crystal	space group	functional	remark	result	experiment
half-Heusler PtScSb	F-43m, cubic	r²SCAN	-	cell length a 6.357 Å; density ρ 9.357 g cm⁻³; average nearest-neighbor distance ⟨dNN⟩ 2.752 Å; mean bond length at the Pt site for 8-fold coordination 2.752 Å	a = 6.312 Å (powder)
Heusler Co2MnSi	-	MACE-MPA-0 (machine-learned potential)	without LO-TO splitting	top zone-centre optical mode 315 cm^-1	-
Ti2LaBaO5	P4/mmm, tetragonal	MACE-MPA-0 (machine-learned potential)	without LO-TO splitting	top zone-centre optical mode 438 cm^-1	-
VW2B4	Immm, orthorhombic	SCAN	-	N(E) within ~0.2 eV of EF 0.371 states/eV per atom	-
Mo2W	P-1, triclinic	r²SCAN	-	frequency of the lowest Γ-point optical mode (negative values denote imaginary frequencies) 123.4 cm^-1	-
ω-niobium metal	P6/mmm, hexagonal	r²SCAN	-	frequency of the lowest Γ-point optical mode (negative values denote imaginary frequencies) -162.1 cm^-1	-
L12 Pd3Fe	-	r²SCAN+SOC	-	net magnetization 1.10 μB per atom	saturation moment per atom 1.09 μB (Cu3Au type, 0 K, ordered state)
CuPN2	I-42d	GGA-PBEsol	doubtful: two programs disagree under PBEsol	orientation-averaged phonon thermal conductivity at 300 K 16.28 W m⁻¹ K⁻¹; phonon thermal conductivity perpendicular to the c-axis at 300 K 15.49 W m⁻¹ K⁻¹; average lattice thermal conductivity of the isotopically pure crystal at 300 K 16.35 W m⁻¹ K⁻¹	-